When TiTa8AlC6 (P-6m2) (-2% uniaxial strain along [11-20]) is calculated with PET-OMat-S (machine-learned potential), the volume is 13 Å³/atom. We ran r²SCAN on CaCrFeO4 (Pmmn) and found that its net magnetic moment is 0.0 μB/atom. When MgZnSSe (P3m1) is calculated with WC, the volume is 22 Å³/atom. We ran PBE on In2YKP2 (Pmm2, No. 25) (at 3 gigapascals) and found that its volume is 25 Å³/atom. When hcp Rh (P63/mmc, No. 194) is calculated with r²SCAN, the volume is 14 Å³/atom. As measured, Rh (Fm-3m) has a volume of 13.75 Å³/atom (diffraction). We ran PBEsol on HfWMo2N4 (P3m1) (at 5 GPa) and found that its density of states within about 0.2 eV of the Fermi level is 0.350 states/eV per atom. We ran PET-OMAD-S (machine-learned potential) on ZrMoN2 (P-3m1) and found that its elastic constant C44 is 221.6 GPa. When Ru2GeSi (P21) (+3% uniaxial strain along [100]) is calculated with PBEsol, the lattice constant a is 4.898 Å, the lattice constant b is 4.711 Å, the lattice constant c is 4.724 Å, the density is 9.229 g/cm³, the mean distance to the nearest neighbour is 2.411 Å and the shortest distance from Ge to its first shell of neighbours is 2.435 Å. We ran PBEsol on YGdTe2 (P-6m2, No. 187) (+1.2% isotropic strain within the (11-20) plane) and found that its mean Fermi velocity is 1.668 10⁵ m/s, its largest spin moment on one atom is 6.991 μB, its energy relative to the unstrained cell is 3.131 meV/atom and its mean in-plane stress, positive in tension is 1.472 GPa. When AlScP2 (P3m1, No. 156) (at 4 gigapascals) is calculated with HSEsol, the calculated band gap is 2.4 eV. When zinc-blende SiGe (F-43m) is calculated with PBEsol (remark: without LO-TO splitting), the highest zone-center phonon frequency is 406 cm-1. When Si0.5Ge0.5 (diamond-type random alloy, Fd-3m) is measured, the highest zone-centre phonon is 490 cm⁻¹ (film, 300 K, Raman scattering). When AlGaSb2 (P3m1, No. 156) is calculated with PBE+D3(BJ), the volume is 29 Å³/atom. We ran PBEsol on AlGa3O6 (Cm, No. 8) ([001] axis strained uniaxially by +1.5%) and found that its longest distance from Ga to its first shell of neighbours is 2.100 Å and its mean transverse strain is -0.501 %. We ran PBEsol on CoMgO2 (P3m1, No. 156) (remark: not the ground state; without LO-TO splitting) and found that its highest zone-center phonon frequency is 561 cm-1. When In2GaB3Sb6 (P3m1, No. 156) is calculated with PBEsol+D3(BJ), the density of states within about 0.4 eV of the Fermi level is 0.234 states/eV per atom. When AuSc3N (Pm-3m, No. 221) is calculated with revTPSS, the calculated band gap is 0.0 eV.